Calculated properties

crystal	symmetry	case	measured	theory	remark	result
Hg2Zn3S4Se	R3m	-	-	PET-OMAD-S (machine-learned potential)	-	elastic modulus C44 20.72 GPa; Poisson's ratio (Hill) 0.337; longitudinal sound velocity vl (polycrystalline) 3.993 km/s; isotropic aggregate VS 1.980 km/s; θD from elastic constants 235.6 K
wurtzite ZnS	P63mc	-1.2% biaxial strain in the (0001) plane	unstrained ZnS (P63mc): volume = 19.81 Å³/atom (diffraction)	Stillinger-Weber (force field)	-	volume 20 Å³ per atom
Al2TeSe	-	2D sheet	-	r²SCAN+D3(BJ)	-	electron band mass 0.44 m_0
In2GaAlN4	Cm	-	-	GGA-PBE	-	volume 14 Å³ per atom
HgCdSeTe	Pmm2	(010) in-plane biaxial strain of -1.5%	-	HSE06 hybrid DFT	-	computed electronic band gap 0.5 eV
AlBNAs	Pmm2	-	-	PW91	-	mean density of states in a window of roughly ±0.2 eV centred on EF 0.204 states/eV per atom; Fermi-surface average of vF 8.212 10⁵ m/s
Hg4S3Se	R-3m	external pressure of 1.5 GPa	-	PET-OMAD-S (machine-learned potential)	-	volume 20 Å³ per atom
IrCoAl2	P4/mmm	uniaxial strain ε = +2.4% along [100]	-	GGA-PBEsol	-	magnetic moment per atom 0.0 Bohr magnetons per atom
zinc-blende SiGe	F-43m	under +1.12% shear between [110] and [001]	-	GFN1-xTB (tight binding)	-	lowest ω_opt(Γ) (< 0 if imaginary) 329.6 cm⁻¹
RbKNb2O6	P4/mmm	+1.6% uniaxial strain along [001]	-	r2SCAN meta-GGA	-	unit-cell parameter a 5.668 angstrom; c-axis length 4.082 angstrom; ρ 5.145 g cm⁻³; mean NN distance 2.178 angstrom; shortest Rb–neighbor distance in the first coordination shell 2.834 angstrom; maximum first-shell bond length around rubidium 2.871 angstrom
CrSi2	P6422	-2.25% biaxial strain in the (0001) plane, other dimensions held	unstrained CrSi2 (C40, P6222): band gap = 0.35 eV (single crystal)	HSE06 hybrid DFT	-	computed electronic band gap 1.4 eV
Hf2ZrTiO8	Pmm2	external pressure of 4.5 GPa	-	r2SCAN meta-GGA	-	volume 11 Å³ per atom
AuGaGeTe4	Aem2	-	-	GGA-PBEsol	-	mean density of states in a window of roughly ±0.4 eV centred on EF 0.322 states/eV per atom
AgSbO3	R-3	lattice fixed to that of NaSbO3	unstrained AgSbO3 (Fd-3m): band gap = 2.3 eV (powder, spectroscopic ellipsometry)	B3LYP	-	computed minimum direct band gap 2.008 eV
Ni3Fe4	C2/m	-	-	GGA-PBEsol	-	mean radius of the first coordination shell around the iron site 2.423 angstrom
SnGeSi4N8	Pm	(001) in-plane biaxial strain of +2.4%	-	GFN1-xTB (tight binding)	-	volume 12 Å³ per atom
SnTe	F-43m	-	SnTe (cubic, Fm-3m): formation enthalpy = -61.1 kJ/mol	DFT-LDA	doubtful: it includes the strain energy of another functional's geometry	formation energy per atom 0.1 eV per atom
BiSbS3	-	2D sheet	-	GGA-PBEsol	doubtful	computed minimum direct band gap 1.229 eV
LiRhIn2	Fm-3m	-	-	GGA-PBE	-	elastic modulus C44 63.14 GPa; Poisson's ratio (Hill) 0.319; longitudinal sound velocity vl (polycrystalline) 4.159 km/s; isotropic aggregate VS 2.144 km/s; θD from elastic constants 276.4 K
bronze-phase TiO2	-	-	-	GGA-PBE	-	shortest O–neighbor distance in the first coordination shell 1.773 angstrom; maximum first-shell bond length around oxygen 2.162 angstrom
NbMoO5	Amm2	(001) in-plane biaxial strain of -1.5%	-	GGA-PBE	-	mean density of states in a window of roughly ±0.2 eV centred on EF 0.305 states/eV per atom; spin polarization P close to the Fermi level -5.15 %
ZnLa2O4	I4/mmm	-	-	GGA-PBE	-	hole effective mass (harmonic mean over directions) 0.678 m_0
MgHgSe2	P3m1	-	-	MACE-MPA-0 (machine-learned potential)	-	elastic modulus C44 13.66 GPa; Poisson's ratio (Hill) 0.342; longitudinal sound velocity vl (polycrystalline) 3.378 km/s; isotropic aggregate VS 1.656 km/s; θD from elastic constants 180.1 K
cubic Ag2O	Pn-3m	+1.5% uniaxial strain along [110]	unstrained Ag2O (Pn-3m): highest zone-centre phonon = 540 cm⁻¹ (powder, 300 K, far-infrared absorption)	PET-MAD-S 1.6 (machine-learned potential)	without LO-TO splitting	highest Γ-point phonon frequency 548 cm⁻¹
MnCoGa2	I4/mmm	-	-	GGA-PBEsol	-	unit-cell parameter a 3.875 angstrom; c-axis length 6.605 angstrom; ρ 8.480 g cm⁻³; mean NN distance 2.546 angstrom; shortest Co–neighbor distance in the first coordination shell 2.546 angstrom; maximum first-shell bond length around cobalt 2.740 angstrom
spinel CdGa2O4	Fd-3m	-	band gap = 3.5 eV (powder, diffuse reflectance)	HSE06@PBE	-	computed electronic band gap 3.0 eV
MgCd2ZnS4	P3m1	-	-	r2SCAN meta-GGA	-	computed minimum direct band gap 2.018 eV
S2MoO9	P4/mmm	-	-	PBEsol+U	-	mean density of states in a window of roughly ±0.4 eV centred on EF 0.341 states/eV per atom
NiAl7	P-6m2	+2.25% (0001) biaxial strain, out-of-plane dimension fixed	-	SCAN	-	mean density of states in a window of roughly ±0.2 eV centred on EF 0.388 states/eV per atom
Cd2SeTe	P-4m2	-	-	GGA-PBE	-	incompressibility 40 GPa
PbGe2SnTe5	P3m1	P3m1 ordering, 30% unlike pairs	-	GGA-PBE	-	mean density of states in a window of roughly ±0.4 eV centred on EF 0.492 states/eV per atom
Ti2S3Se	-	2D sheet, uniaxially strained by -2% along a shortest lattice vector	-	GGA-PBE	-	computed minimum direct band gap 0.313 eV